Compound  Symmetry  System  Method  Remark  Result  measured
RuTiSi  Pnma  -  PET-MAD-S 1.6 (machine-learned potential)  -  volume per atom 14.4 Å3/atom  RuTiSi (Ima2): volume = 14.16 Å³/atom (diffraction)
FeHfBC  P4/nmm  -  MS2  not the ground state  net spin moment 0.32 μB per atom  -
Pd2PtCoSi5  P3m1  ε_[0001] = -3%, uniaxial  HSEsol+SOC  -  density of states N(E) averaged over approximately EF ± 0.2 eV 0.309 states/eV per atom; strain-induced change in total energy 5.696 meV per atom; σ (uniaxial, tension positive) -3.532 GPa  -
Mg3MnO4  Cmmm  -  PBEsol+SOC  -  net spin moment 0.00 μB per atom  -
Al7Cu2Pt5  Cmmm  -  BLYP  doubtful: it includes the strain energy of another functional's geometry  E_form -0.71 eV atom⁻¹  -
Ni5Pt3Ge3Si5  Cm  pressure: 3 GPa  LDA  -  volume per atom 13.1 Å3/atom  -
Al3Pt2U  P6/mmm  -  HSE06  not the ground state  density of states N(E) averaged over approximately EF ± 0.2 eV 0.299 states/eV per atom; electron spin polarization in an energy window around EF -14.94 %; largest local spin magnetic moment μ_spin 2.458 μB  -
CdCu7O8  P3m1  -  MACE-MPA-0 (machine-learned potential)  -  C44 12.91 GPa; ν_VRH 0.442; longitudinal sound velocity vl (polycrystalline) 4.880 km/s; polycrystalline shear wave velocity 1.575 km/s; Debye temperature ΘD from the average sound velocity 232.2 K  -
ordered Mg0.5Zn0.5TaPt2  R-3m  -  r²SCAN  -  density of states N(E) averaged over approximately EF ± 0.2 eV 0.590 states/eV per atom  -
Cu4Pd5  I4/mmm  -  r²SCAN  -  density of states N(E) averaged over approximately EF ± 0.2 eV 0.692 states/eV per atom  -
C5FeO5  C2/c  -  rVV10  -  electron effective mass 4.64 m₀  -
CoTaHf2Si4  Pmm2  -  PBEsol  -  E_form -0.45 eV atom⁻¹  -
Ni3Pt4Ir2Fe3  P2/m  -  PBEsol  -  E_form -0.10 eV atom⁻¹  -
ReMoS2Te2  Cm  [001]–[010] shear strain: +2.4%  HSE03  -  theoretical band gap 0.00 eV  -
ThMn12-type Fe12La  -  -  PBEsol  -  net spin moment 1.82 μB per atom  -
ordered GeSe0.25Te0.75  Pm  ε_[100] = -0.8%, uniaxial  r²SCAN  doubtful: the cells may differ in a second way, such as a distortion that only some of them made, so their differences needn't come from the stated change  electron effective mass 0.15 m₀  -
C7H9N  C2/c  pressure: 6 GPa  rVV10  -  lowest zone-center optical phonon frequency (negative if imaginary) 56.57 cm-1  -
EuRh2  Fd-3m  -3.6% biaxial strain in the (001) plane, other dimensions held  PBEsol+U  -  net spin moment 2.20 μB per atom  -
CoFe  Pnma  -  MACE-MPA-0 (machine-learned potential)  -  E_form 0.06 eV atom⁻¹  -
Bi2ScSb  Cmc2_1  -  SCAN  -  theoretical band gap 0.00 eV  -
AuAgLa6O12  C2/m  -4.5% biaxial (001) strain at constant perpendicular cell length  r²SCAN  -  strain-induced change in total energy 76.62 meV per atom; average of the two in-plane principal stresses (tension taken as positive) -19.20 GPa  -
ordered LuSe0.8S0.2  I4/mmm  -3% equibiaxial strain in (001)  r²SCAN  -  volume per atom 20.9 Å3/atom  -
WNbS4  P2/m  -  LDA  -  density of states N(E) averaged over approximately EF ± 0.2 eV 0.480 states/eV per atom  -
ordered Cd0.5Zn0.5Se0.5Te0.5  R3m  -  Stillinger-Weber (force field)  -  lowest zone-center optical phonon frequency (negative if imaginary) 69.04 cm-1  -
ordered In0.4Al0.6As0.8P0.2  I-4m2  -  PET-MAD-S 1.6 (machine-learned potential)  -  lowest zone-center optical phonon frequency (negative if imaginary) 50.21 cm-1  -
nickel(II) molybdate  Cmcm  AFM ↑↓↑↓  PBEsol  -  average nearest-neighbor distance 1.807 Å  -
Al3RuHf2  P6_3/mmc  -  LDA  doubtful: it includes the strain energy of another functional's geometry  E_form -0.56 eV atom⁻¹  -
Rb2AlGaS4  C2  -  TASK  doubtful: the cell may not be fully relaxed  directionally averaged hole effective mass (harmonic mean) 2.311 m₀  -
Pt6In8Si  R-3  -  PBEsol+SOC  -  volume per atom 19.2 Å3/atom  -
MnCuRb2Cl6  P-3m1  -  TM  -  theoretical band gap 0.00 eV  -
lithium rhodate(IV)  Immm  -  MACE-MPA-0 (machine-learned potential)  -  E_form -1.50 eV atom⁻¹  -
beta-RuTa  -  -  SCAN  -  volume per atom 15.5 Å3/atom  volume = 16.19 Å³/atom (diffraction)